At the PBEsol level, Cs1 F6 Na1 Se1 (P312) (remark: without LO-TO splitting) shows a highest zone-center phonon of 518 cm⁻¹.

At the SevenNet-0+D3(BJ) (machine-learned potential) level, KNa2SbO4 (I-42m) (remark: without LO-TO splitting) shows a highest zone-center phonon of 702 cm⁻¹.

According to PET-OMAD-S (machine-learned potential), antifluorite magnesium silicide (uniaxial strain ε = +1.2% along [001]) (remark: without LO-TO splitting) has a highest zone-center phonon of 275 cm⁻¹. In the lab, unstrained Mg2Si (Fm-3m) shows a highest zone-centre phonon of 266.9 cm⁻¹ (300 K, infrared-active TO mode).

According to PBEsol, C6 Nb1 Ti5 (P3̄m1) (uniaxial strain ε = +3% along [0001]) (remark: without LO-TO splitting) has a highest zone-center phonon of 708 cm⁻¹.

At the HSE12s level, L12 MnPt₃ (biaxial ε_∥ = +2%, (111) plane) (remark: without LO-TO splitting) shows a highest zone-center phonon of 211 cm⁻¹.

At the r2SCAN+D3(BJ) level, alpha-Bi₂SeO₅ ((001) plane strained biaxially by +4.5%, remaining dimensions unchanged) (remark: without LO-TO splitting) shows a highest zone-center phonon of 811 cm⁻¹.

At the PBEsol level, B1 Ca1 Ir3 (Pm3̄m) (remark: without LO-TO splitting) shows a highest zone-center phonon of 603 cm⁻¹.

At the r2SCAN level, Li₂PtO₃ (lithium platinate) (C2/m) (at p = 10 GPa) (remark: without LO-TO splitting) shows a highest zone-center phonon of 641 cm⁻¹.

According to EAM (force field), Ti5Pt3 (P-4m2) (remark: without LO-TO splitting) has a highest zone-center phonon of 425 cm⁻¹.

At the r2SCAN+rVV10 level, S5 Se3 Sn3 Ti1 (P3m1) (remark: without LO-TO splitting) shows a highest zone-center phonon of 359 cm⁻¹.

According to Stillinger-Weber (force field), Cd1 S3 Te1 Zn3 (P3m1) (uniaxial strain ε = -1.5% along [11̄00]) (remark: without LO-TO splitting) has a highest zone-center phonon of 445 cm⁻¹.

At the PET-MAD-S 1.6 (machine-learned potential) level, Cu1 Nb1 (Pmmn) (remark: doubtful: it relaxed to a cell whose proportions differ from the given one's by over 8%; without LO-TO splitting) shows a highest zone-center phonon of 228 cm⁻¹.

At the MACE-MPA-0 (machine-learned potential) level, Hg1 P2 (P6₃/mmc) (remark: doubtful: it relaxed to a cell whose proportions differ from the given one's by over 8%; without LO-TO splitting) shows a highest zone-center phonon of 389 cm⁻¹.

According to PBEsol, Nb2AlC (R-3m) (+3% biaxial strain in the (0001) plane) (remark: without LO-TO splitting) has a highest zone-center phonon of 630 cm⁻¹.

According to PET-OMat-S (machine-learned potential), Sn3SSe2 (C2/c) (remark: without LO-TO splitting) has a highest zone-center phonon of 162 cm⁻¹.

According to PBEsol, Ag3 Sc2 (I4/mmm) (at p = 5 GPa) (remark: without LO-TO splitting) has a highest zone-center phonon of 251 cm⁻¹.